compound & space group & case & measured & theory & remark & result \\
\hline
Al3Cu4 & I4/mmm & +1% uniaxial strain along [001] & - & rVV10 & - & near-Fermi-level density of states (DOS, window half-width ≈ 0.2 eV) 0.202 states/eV per atom \\
Sc4AgZn2In & R-3m, rhombohedral & - & - & PET-OMat-S (machine-learned potential) & without LO-TO splitting & highest optical phonon frequency at Γ 203 cm^-1 \\
KReBr6 & R-3, rhombohedral & under biaxial strain of -2% in the (0001) plane & - & OFR2 & - & near-Fermi-level density of states (DOS, window half-width ≈ 0.2 eV) 0.597 states/eV per atom; spin polarization near the Fermi level 100 %; highest spin magnetic moment among all atomic sites 1.647 Bohr magnetons \\
Mn6NiBi2 & P-62m & -3% biaxial strain in the (10-10) plane & - & optB88-vdW & - & total magnetic moment per atom 0.04 Bohr magnetons per atom \\
N & P42/mnm & - & - & rev-vdW-DF2 & doubtful: two programs disagree under rev-vdW-DF2 & volume 21.0 Å3/atom \\
Ga8Te5Se3 & Pm, monoclinic & Pm-ordered, unlike-pair fraction 53% & - & PET-OMat-S+D3(BJ) (machine-learned potential) & - & volume 28.0 Å3/atom \\
NiPt2Cu5 & Pmmm, orthorhombic & - & - & LDA & - & near-Fermi-level density of states (DOS, window half-width ≈ 0.2 eV) 0.745 states/eV per atom \\
Cr2MoVN4 & P-6m2 & -1.5% biaxial strain in the (0001) plane & - & vdW-DF2 & - & near-Fermi-level density of states (DOS, window half-width ≈ 0.2 eV) 0.556 states/eV per atom; elastic strain energy 7.988 meV atom⁻¹; direction-averaged in-plane stress σip (positive for tension) -9.177 GPa \\
BaNbO3 & P63/mmc, hexagonal & - & BaNbO3 (Pm-3m): volume = 13.18 Å³/atom (diffraction) & r²SCAN & - & volume 14.2 Å3/atom \\
Ag2TiF6 & P-31m, trigonal & - & - & PET-MAD-S 1.6+D3(BJ) (machine-learned potential) & doubtful: the cell is unstable against strain in DFT & C11 71.46 GPa; C12 59.87 GPa; C13 67.78 GPa; C33 84.54 GPa; C44 6.59 GPa \\
In2Ga2Te3O3 & Cm, monoclinic & - & - & r2SCAN+D3(BJ) & - & heat of formation -0.95 eV atom⁻¹ \\
NpS & Fm-3m & - & - & GGA-PBEsol & - & volume 19.6 Å3/atom \\
ZrNbSn2S8 & Pm & - & - & rev-vdW-DF2 & - & volume 22.6 Å3/atom \\
PdCd2 & C2/m & - & - & r²SCAN & - & mass per unit volume 10.10 g/cm^3; mean distance to the closest neighbouring atom 2.858 Å; cell parameter a 9.072 Å; lattice constant b 4.288 Å; c 5.795 Å; ∠(a, c) of the conventional cell 105.0 ° \\
VNiCl4I2 & C2/m, monoclinic & - & - & r2SCAN+rVV10 & - & mass per unit volume 3.929 g/cm^3; mean distance to the closest neighbouring atom 2.433 Å; cell parameter a 6.647 Å; lattice constant b 10.83 Å; c 5.948 Å; ∠(a, c) of the conventional cell 94.09 ° \\
CaZnV2O7 & C2, monoclinic & - & - & r²SCAN & - & mh* (harmonic average over directions) 2.397 mₑ; isotropic shear modulus μ (Hill approximation) 26.93 GPa; Young's modulus E in the Hill approximation 73.58 GPa; polycrystalline Poisson's ratio ν (Hill average) 0.366; aggregate compressional wave velocity VP 5.895 km/s \\